Calculated properties

| Compound | Space group | System | Method | Remark | Result | experiment |
|---|---|---|---|---|---|---|
| Mg5Hg3S7Se | P3m1, no. 156 | - | GLLB-SC | - | calculated smallest direct gap 1.689 eV | - |
| CS14 | R-3m, no. 166 | +3% biaxial strain in (0001), no Poisson relaxation | rVV10 | - | hole mass (harmonic mean over directions) 2.787 m_e; energy relative to the unstrained cell 3.860 meV/atom; mean in-plane stress, positive in tension 0.726 GPa | - |
| Al4RhCo2 | R-3m, no. 166 | - | PET-OMat-S (machine-learned potential) | - | energy of formation -0.61 eV per atom | - |
| IrHf | P4/mmm, no. 123 | using the NbIr cell parameters | PET-OMat-S (machine-learned potential) | - | bulk modulus 275 GPa | - |
| Sn2CoAuNi8 | P3m1, no. 156 | - | DFT-PBEsol | - | density of states within about 0.4 eV of the Fermi level 1.169 states/eV per atom; spin polarisation near the Fermi level -28.78 %; largest spin moment on one atom 1.614 μB | - |
| cubic CdTe | - | - | DFT (LDA) | - | volume 32.9 Å³ per atom | volume 34.01 Å³/atom (diffraction) |
| KRbU2O6 | Fm-3m | - | DFT-HSE06 | - | largest spin moment on one atom 0.873 μB | - |
| Rb2TeO2F4 | I4/m, no. 87 | [100] axis strained uniaxially by -2.25% | DFT-HSE06 | - | density 3.775 g/cm³; mean distance to the nearest neighbour 2.122 Å; mean transverse strain 0.700 % | - |
| Al2GaAs3 | P3m1, no. 156 | +2.4% (0001) biaxial strain | MGGAC | - | mean electron mass 0.20 electron masses | - |
| alpha-quartz SiO2 | - | - | vdW-DF-C09 | doubtful | hole mass (harmonic mean over directions) 3.640 m_e | - |
| HgCd2Se2Te | Cm, no. 8 | - | DFT-PBEsol | - | volume 30.4 Å³ per atom | - |
| Cs3Rb2CuBiSb | R3m | - | DFT-PBEsol | - | mean electron mass 0.17 electron masses | - |